Computed values

With DFT-PBEsol, we obtain for NiRu (101) (space group P4/mmm) (thickness t = 10.5 Å) a calculated band gap of 0.0 eV.
With DFT-r2SCAN, we obtain for the (11-20) surface of akimotoite (MgSiO3) (space group R-3) (4.7 Å film) a calculated band gap of 4.5 eV. In experiments on bulk MgSiO3 (enstatite, Pbca), the band gap is 8.8 eV (300 K, normal-incidence specular reflectance).
Calculations on Sn3ZnO4 (space group Pmm2) with PBE+D3(BJ) (remark: without LO-TO splitting) yield a top optical phonon of 536 cm⁻¹.
Calculations on TiPtSe₂Te₂ (space group P3m1) with r²SCAN+SOC (remark: doubtful: it includes the strain energy of another functional's geometry) yield an energy of formation of -0.7 eV per atom.
Calculations on PtAgCu₂ (110) (space group Pmm2) (thickness t = 8.8 Å) with WC (remark: doubtful) yield a density of states within about 0.2 eV of the Fermi level of 0.408 states/eV per atom.
With DFT-PBEsol, we obtain for MnBi (101̄0) (space group P6₃/mmc) (thickness t = 11.0 Å) (remark: doubtful) a spin polarisation near the Fermi level of -1.17 %.
With DFT-PBEsol, we obtain for a neutral Y-on-Sc antisite defect in YSc (space group P6̄m2) (-2.4% biaxial strain in the (0001) plane, 36-atom supercell) a mean outward shift of the defect site's first shell of neighbours of 0.040 Å and a largest shift of a host atom of 0.051 Å.
Calculations on the (111) surface of Cs2SnI6 (space group Fm-3m) (7.0 Å film) with DFT-PBEsol yield a calculated smallest direct gap of 0.672 eV.
With DFT (LDA), we obtain for Si₅C₃Ge₂ (100) (space group C2) (thickness t = 11.4 Å) (remark: doubtful: the cells may differ in a second way, such as a distortion that only some of them made, so their differences needn't come from the stated change) an ionization potential of 4.7 eV.
With HSE06@PBE, we obtain for Al3As2Sb (space group Imm2) a calculated smallest direct gap of 1.812 eV.
With LDA+U, we obtain for P substituting for Se (site 5 of 6) in Mg₃Cd₂ZnSe₆ (space group Cm) (x_P = 16.7%) a calculated widest gap near the Fermi level of 1.090 eV and a calculated gap between filled and empty levels of 0.000 eV.
With DFT-PBEsol, we obtain for β-Ag₂Te a lattice constant a of 7.832 Å, a lattice constant b of 4.405 Å, a lattice constant c of 8.984 Å, a density of 8.710 g/cm³, a mean distance to the nearest neighbour of 2.823 Å and a β of the conventional cell of 122.4 °. Experimentally, it has a = 8.162, b = 4.467, c = 8.973 Å (monoclinic beta phase, P21/c setting, on the paper's own axes) and a density of 8.405 g/cm³ (hessite, X-ray density).
Calculations on an ultrathin sheet of 1T-TiSSe (3 ML) with r²SCAN+SOC (remark: doubtful: it includes the strain energy of another functional's geometry) yield a cleavage energy of 0.1 J/m².
Calculations on Hf substituting for Lu in LaLuO₃ (space group P3m1) (site fraction 1/6) with DFT-PBE (remark: doubtful) yield a substitution energy of 1.8 eV.
Calculations on an ultrathin sheet of rhombohedral WS₂ (thickness 1 layer) with PBE+D3(BJ) yield an electron affinity of 3.8 eV.
With DFT-PBEsol, we obtain for Ag₃LiCd₂ (space group P3̄m1) a calculated band gap of 0.0 eV.